DFT results

CrNiSi2 (space group P21) by r2SCAN → maximum local magnetic moment 1.52 μB, saturation magnetic polarisation Js 0.00 T, abs((N_↑ − N_↓)/(N_↑ + N_↓)) at EF 0.00 %, energy advantage of parallel spin alignment over the best alternative arrangement -10 meV per magnetic atom
NbSr (space group P-3m1) by r2SCAN (remark: the magnetic order is undecided) → maximum local magnetic moment 0.28 μB, saturation magnetic polarisation Js 0.00 T, abs((N_↑ − N_↓)/(N_↑ + N_↓)) at EF 10 %
BiO5Ru (space group C2/c) by r2SCAN+rVV10 → maximum local magnetic moment 0.33 μB, saturation magnetic polarisation Js 0.00 T, energy advantage of parallel spin alignment over the best alternative arrangement -7 meV per magnetic atom
Mg5O6V (space group R-3m) by r2SCAN → maximum local magnetic moment 2.07 μB, energy advantage of parallel spin alignment over the best alternative arrangement -398 meV per magnetic atom
Fe2Nb4O13 (space group Cmmm) by r2SCAN → maximum local magnetic moment 3.43 μB, saturation magnetic polarisation Js 0.00 T, energy advantage of parallel spin alignment over the best alternative arrangement -441 meV per magnetic atom
Co5P2Si (space group P1) by r2SCAN+rVV10 (remark: the magnetic order is undecided) → maximum local magnetic moment 0.74 μB, saturation magnetic polarisation Js 0.06 T, abs((N_↑ − N_↓)/(N_↑ + N_↓)) at EF 2 %, energy advantage of parallel spin alignment over the best alternative arrangement 1 meV per magnetic atom
CFeTb (space group P42/mmc) by r2SCAN (remark: 4f moments left out) → maximum local magnetic moment 2.09 μB, saturation magnetic polarisation Js 0.00 T, abs((N_↑ − N_↓)/(N_↑ + N_↓)) at EF 0.00 %, energy advantage of parallel spin alignment over the best alternative arrangement -201 meV per magnetic atom
AsFeSb (space group Pmn21) by r2SCAN → maximum local magnetic moment 2.01 μB, saturation magnetic polarisation Js 0.00 T, abs((N_↑ − N_↓)/(N_↑ + N_↓)) at EF 0.00 %, energy advantage of parallel spin alignment over the best alternative arrangement -21 meV per magnetic atom
Cr2GeTe3 (space group P63/mmc) by r2SCAN+rVV10 → maximum local magnetic moment 3.79 μB, saturation magnetic polarisation Js 0.64 T, abs((N_↑ − N_↓)/(N_↑ + N_↓)) at EF 99 %, energy advantage of parallel spin alignment over the best alternative arrangement 86 meV per magnetic atom
NiTe5Zn3 (space group P3) by r2SCAN+rVV10 (remark: the magnetic order is undecided) → maximum local magnetic moment 0.35 μB, saturation magnetic polarisation Js 0.00 T, abs((N_↑ − N_↓)/(N_↑ + N_↓)) at EF 6 %
In3NiO6 (space group R3) by r2SCAN+U → maximum local magnetic moment 1.08 μB, saturation magnetic polarisation Js 0.10 T, energy advantage of parallel spin alignment over the best alternative arrangement 2 meV per magnetic atom
C2MnSc (space group P63/mmc) by r2SCAN → maximum local magnetic moment 2.51 μB, saturation magnetic polarisation Js 0.00 T, abs((N_↑ − N_↓)/(N_↑ + N_↓)) at EF 0.00 %, energy advantage of parallel spin alignment over the best alternative arrangement -9 meV per magnetic atom
orthorhombic FeLaO3 by r2SCAN → maximum local magnetic moment 3.80 μB, saturation magnetic polarisation Js 0.00 T, energy advantage of parallel spin alignment over the best alternative arrangement -311 meV per magnetic atom; vs measured: ordered moment = 4 μB (for Fe, 290 K, neutron powder diffraction), saturation magnetisation = 0.008294 T (weak ferromagnetism of canted antiferromagnet)
Nb2Sr (space group Pmma) by r2SCAN (remark: the magnetic order is undecided) → maximum local magnetic moment 0.07 μB, saturation magnetic polarisation Js 0.01 T
Co2In4SnZr4 (space group P2/m) by r2SCAN → maximum local magnetic moment 1.24 μB, saturation magnetic polarisation Js 0.00 T, abs((N_↑ − N_↓)/(N_↑ + N_↓)) at EF 0.00 %, energy advantage of parallel spin alignment over the best alternative arrangement -57 meV per magnetic atom
LiY (space group P-3m1) by r2SCAN → maximum local magnetic moment 0.08 μB, saturation magnetic polarisation Js 0.00 T, abs((N_↑ − N_↓)/(N_↑ + N_↓)) at EF 0.00 %, energy advantage of parallel spin alignment over the best alternative arrangement -9 meV per magnetic atom